formula, symmetry, system, measured, functional, remark, result
Zr6AlCrO2, Amm2, at p = 4 GPa, -, r2SCAN, -, density of electronic states g(E) within roughly 0.2 eV on either side of the Fermi level 0.674 states/eV per atom
Pd6AlBi, Amm2, -, -, r2SCAN, -, average volume per atom 15.9 Å3/atom
Ti2MnRu3, P4/mmm, -, -, WC, -, ΔH_f -0.42 eV per atom
CaCu6Ga2, P4/mmm, -, -, PET-OMAD-S (machine-learned potential), -, "elastic stiffness c44 58.02 GPa; polycrystalline Poisson's ratio ν (Hill average) 0.343; speed of sound (longitudinal, polycrystalline) 4.341 km/s; transverse sound velocity v_t of the polycrystalline aggregate 2.123 km/s; Debye temperature Θ_D from the average sound velocity 290.6 K"
PuIn3, P4/mmm, +0.8% (001) biaxial strain, -, PET-OMat-S (machine-learned potential), not the ground state, E(ε) − E(0) 0.752 meV/atom; mean in-plane normal stress in the tension-positive convention 0.594 GPa
Fe7InN2, P4/mmm, -, -, PET-OMat-S (machine-learned potential), -, ΔH_f -0.07 eV per atom
WMo2CrC4, Pmm2, "44% unlike-species pairs, Pmm2 ordering", -, PBEsol, -, calculated bandgap 0.00 eV
CaY2TiP4, P2/m, -, -, PBEsol, -, density of electronic states g(E) within roughly 0.2 eV on either side of the Fermi level 0.190 states/eV per atom
BaNb2O6, Pmma, -1.6% biaxial strain in the (010) plane, unstrained BaNb2O6 (phase not stated): density 5.44 g/cm³, r2SCAN, -, lattice parameter a 10.34 Å; unit-cell edge length b 3.939 Å; lattice constant c 6.061 Å; crystal density 5.640 g/cm^3; mean distance to the closest neighbouring atom 2.038 Å; d_min(Ba–first shell) 2.762 Å
CaNiO, P42/mmc, cell parameters taken from CaNiN, -, r2SCAN, -, shear modulus (VRH average) 51.63 GPa; isotropic Young's modulus in the Voigt–Reuss–Hill (VRH) scheme 133.4 GPa; elastic stiffness c11 322.4 GPa; elastic stiffness c12 60.87 GPa; elastic stiffness c33 127.0 GPa; elastic stiffness c44 34.35 GPa
MnGeSe4, C2/m, ferromagnetic, -, r2SCAN+rVV10, -, calculated bandgap 0.00 eV
NbWMoSe6, P3m1, -, -, vdW-DF3-opt1, -, ΔH_f -0.71 eV per atom
InWN3, Pmc21, +1% (001) biaxial strain, -, r2SCANh, -, E_onset (α = 10 μm⁻¹) 2.503 eV; optical reflectance for 589 nm light 35.59 %; n(589 nm) 3.950; k at 589 nm 0.171; n(193 nm) 2.133; k at 193 nm 1.718
Bi3SbTe3, P21/m, -, -, HSE06, -, average volume per atom 37.2 Å3/atom
Pb4SSeTe2, P4/mmm, -, -, PET-OMAD-S (machine-learned potential), -, average volume per atom 30.5 Å3/atom
W2MoCrN4, P-62m, -, -, HSE06, doubtful, largest single-site spin moment (m_max) 2.438 Bohr magnetons
Ta3Cu2, I4/mmm, -, -, MACE-MPA-0 (machine-learned potential), -, bulk modulus B 202 GPa
HfRh, P4/mmm, -, HfRh (Pm-3m): formation enthalpy -0.9929 eV/atom (experimental value quoted from Topor and Kleppa), RPA@r2SCAN, doubtful: it includes the strain energy of another functional's geometry, ΔH_f -0.82 eV per atom
TeSe2, R-3m, -, -, SevenNet-l3i5+D3(BJ) (machine-learned potential), doubtful: it relaxed to a cell whose proportions differ from the given one's by over 8%, average volume per atom 25.5 Å3/atom
Y2ScAlO6, R-3, -, -, r2SCAN, -, median optical transition energy E_med 9.200 eV
MgC2, P42/mnm, -, -, r2SCANh, -, calculated minimum direct band gap 3.931 eV
Ti8N, P42/mnm, -, -, HISS, -, average volume per atom 15.6 Å3/atom
Nb2Ru5, R-3m, on the lattice of Mo2Ru5, -, r2SCAN, -, mean distance to the closest neighbouring atom 2.646 Å; ⟨d⟩ from the Nb site to its 12 NNs 2.753 Å
Ta2HgBr6, C2/m, -, -, HSE03, -, calculated bandgap 0.00 eV